Simulation summary

With r²SCAN, we obtain for PbHfO3 (lead hafnate) (space group Amm2) an average volume per atom of 14 Å^3/atom. Experimentally, PbHfO3 (Pbam) has a volume of 13.97 Å³/atom (diffraction). Calculations on Cd2Zn2Mg2S4TeSe (space group Cm) (superlattice period 1 + 1) with LAK (remark: doubtful: it includes the strain energy of another functional's geometry) yield a heat of formation of -1.1 eV per atom. With r²SCAN+rVV10, we obtain for ordered GaAs0.5P0.5 (space group Pmc21) (superlattice period 1 + 1) a hole effective mass (harmonic mean over directions) of 0.241 m₀. Calculations on BaCsSb (space group P4/nmm) with PET-OMAD-S (machine-learned potential) yield a heat of formation of -0.8 eV per atom. With HSE06, we obtain for ZnSiAsP (space group P-4) (superlattice period 2 + 2) a computed band gap of 1.9 eV. With HSE06, we obtain for TiRhCu4 (space group F-43m) (remark: doubtful: the average over energy may be far from the value at the Fermi level itself, and can even change the other way) an average DOS within approximately ±0.4 eV of the Fermi level of 0.512 states/eV per atom. With PBEsol, we obtain for Ca2Sn2AsP (space group P4mm) a K0 of 49 GPa. Calculations on ordered Cd0.5Zn0.25Hg0.25S (space group Pm) (superlattice period 1 + 1) with Stillinger-Weber (force field) yield a K0 of 66 GPa. Calculations on SnCu3 (space group I4/mmm) with vdW-DF3-opt1 yield an average DOS within approximately ±0.4 eV of the Fermi level of 0.263 states/eV per atom. Calculations on Mn2CoIrPt4 (space group P4/mmm) (1 + 1 superlattice) with PBEsol yield an average volume per atom of 14 Å^3/atom. With HSE06, we obtain for NiCoSi2 (space group Pmm2) (superlattice period 1 + 1) a computed band gap of 0.0 eV. With LDA, we obtain for a sheet of SnAt2 (two layers, turned 180°, At over At) an EA of 4.1 eV.